Relaxed structures from a DFT study of Ta on Ge's site in GeTe (R3m)

They can include metastable forms and reference structures, such as a clean host or a free molecule. Learned potentials proposed many of the starting structures, and made any amorphous part.

A periodic cell (Ge24TaTe25, charge -1), relaxed in DD-RSH-CAM:
50
Lattice="0 0 -10.8076 10.4285 6.0209 -3.6025 0 -12.0418 -3.6025" pbc="T T T"
Ge 8.219 -4.722 -14.623
Te 0.067 -9.55 -13.026
Te 2.168 -6.015 -12.984
Te 6.342 -6.007 -12.994
Te 8.417 -2.419 -13.037
Te 6.276 1.212 -12.969
Te 8.26 4.752 -12.974
Te 4.267 -2.407 -12.929
Ge 0.009 -7.325 -11.049
Ge 4.213 -7.248 -10.952
Ge 2.092 -3.617 -10.963
Ge 4.183 0.047 -10.984
Ge 6.379 3.666 -11.012
Ge 10.422 -3.675 -10.916
Ge 6.319 -3.648 -10.904
Ge 8.365 0.008 -10.887
Te 2.108 -8.409 -9.429
Te 4.223 -4.832 -9.409
Te 8.357 -4.837 -9.362
Te 2.204 -1.213 -9.422
Te 6.317 -1.159 -9.381
Te 8.408 2.451 -9.389
Te 0.076 -4.725 -9.329
Te 4.058 2.328 -9.239
Te 10.381 5.976 -8.926
Ta 0.062 0.021 -8.059
Ge 6.233 -6.07 -7.358
Ge 0.032 -2.585 -7.419
Ge 4.099 -2.375 -7.447
Ge 8.359 -2.43 -7.36
Ge 6.274 1.228 -7.352
Ge 2.079 -6.02 -7.293
Ge 2.244 1.28 -7.302
Ge 8.303 4.779 -7.319
Te 4.199 -7.237 -5.764
Te 2.127 -3.565 -5.832
Te 4.213 -0.014 -5.827
Te 8.369 0.028 -5.806
Te 0.062 -7.166 -5.725
Te 6.391 -3.618 -5.723
Te 6.251 3.593 -5.631
Ge 2.146 -8.47 -3.782
Ge 8.304 2.385 -3.758
Ge 0.014 -4.768 -3.696
Ge 4.202 -4.823 -3.683
Ge 2.044 -1.202 -3.717
Ge 6.268 -1.234 -3.692
Ge 4.168 2.39 -3.723
Te 0.003 -2.408 -2.159
Te 2.108 1.201 -2.12

A periodic cell (Ge24TaTe25, charge +1), relaxed in HSE06:
50
Lattice="0 0 -10.8076 10.4285 6.0209 -3.6025 0 -12.0418 -3.6025" pbc="T T T"
Ge 8.179 -4.722 -14.562
Ge 10.424 -1.356 -14.648
Te 8.386 -2.432 -13.067
Te 0.085 -9.56 -13.031
Te 2.153 -6.007 -12.998
Te 6.325 -6.02 -13.028
Te 4.229 -2.397 -12.976
Te 6.294 1.2 -13.003
Te 8.301 4.776 -12.966
Ge 4.209 0.041 -10.968
Ge 6.422 3.692 -11.042
Ge 4.2 -7.251 -10.889
Ge 2.054 -3.62 -10.926
Ge 6.326 -3.641 -10.864
Ge 8.354 0.004 -10.863
Te 2.12 -8.422 -9.441
Te 4.223 -4.833 -9.411
Te 8.358 -4.832 -9.362
Te 2.205 -1.191 -9.428
Te 6.317 -1.177 -9.396
Te 8.391 2.444 -9.424
Te 0.06 -4.721 -9.344
Te 4.063 2.33 -9.289
Te 10.378 5.976 -9.029
Ta 0.072 0.027 -8.065
Ge 6.221 -6.011 -7.354
Ge 0.013 -2.619 -7.354
Ge 4.047 -2.358 -7.449
Ge 2.092 -6.033 -7.301
Ge 8.336 -2.459 -7.323
Ge 6.263 1.219 -7.286
Ge 2.325 1.327 -7.344
Ge 8.306 4.779 -7.309
Ge 0.009 -9.657 -7.237
Te 2.101 -3.586 -5.864
Te 0.053 -7.204 -5.771
Te 4.2 -7.214 -5.798
Te 4.207 0.003 -5.84
Te 8.369 0.029 -5.809
Te 6.386 -3.633 -5.74
Te 6.258 3.598 -5.668
Ge 2.154 -8.444 -3.764
Ge 8.347 2.347 -3.753
Ge 0.023 -4.767 -3.659
Ge 4.194 -4.833 -3.658
Ge 6.264 -1.217 -3.697
Ge 4.184 2.4 -3.706
Ge 2.083 -1.209 -3.636
Te 0.007 -2.411 -2.158
Te 2.108 1.201 -2.137

A periodic cell (Ge24TaTe25, charge +1, net moment 2 μB), relaxed in DD-RSH-CAM with forces of up to 0.32 eV/Å left:
50
Lattice="0 0 -10.8076 10.4285 6.0209 -3.6025 0 -12.0418 -3.6025" pbc="T T T"
Ge 8.17 -4.705 -14.564
Te 0.054 -9.541 -13.046
Te 2.158 -6.014 -12.981
Te 6.329 -6.01 -13.019
Te 4.232 -2.405 -12.951
Te 8.403 -2.42 -13.043
Te 6.289 1.197 -12.978
Te 8.305 4.778 -13.018
Ge 0.003 -7.354 -11.059
Ge 6.463 3.716 -11.088
Ge 2.054 -3.639 -10.961
Ge 4.211 0.019 -10.968
Ge 4.19 -7.246 -10.891
Ge 6.321 -3.64 -10.875
Ge 10.427 -3.642 -10.884
Ge 8.361 0.01 -10.878
Te 2.109 -8.409 -9.418
Te 4.214 -4.828 -9.404
Te 2.204 -1.228 -9.443
Te 6.314 -1.168 -9.38
Te 8.4 2.441 -9.415
Te 8.369 -4.828 -9.349
Te 0.055 -4.742 -9.338
Te 4.085 2.342 -9.288
Te 10.398 5.986 -9.021
Ta 0.074 0.03 -8.087
Ge 4.066 -2.36 -7.463
Ge 6.205 -6.018 -7.353
Ge 0.022 -2.634 -7.353
Ge 8.321 -2.45 -7.357
Ge 2.086 -6.029 -7.285
Ge 6.261 1.208 -7.288
Ge 2.342 1.337 -7.343
Ge 8.323 4.789 -7.281
Te 4.195 -7.217 -5.773
Te 2.12 -3.578 -5.839
Te 4.213 -0.013 -5.816
Te 8.367 0.02 -5.801
Te 0.048 -7.199 -5.747
Te 6.367 -3.627 -5.733
Te 6.27 3.604 -5.68
Ge 2.137 -8.432 -3.765
Ge 8.334 2.335 -3.752
Ge 0.02 -4.772 -3.669
Ge 4.203 -4.83 -3.671
Ge 2.074 -1.215 -3.681
Ge 6.266 -1.225 -3.68
Ge 4.141 2.375 -3.683
Te 0.016 -2.404 -2.145
Te 2.093 1.192 -2.127
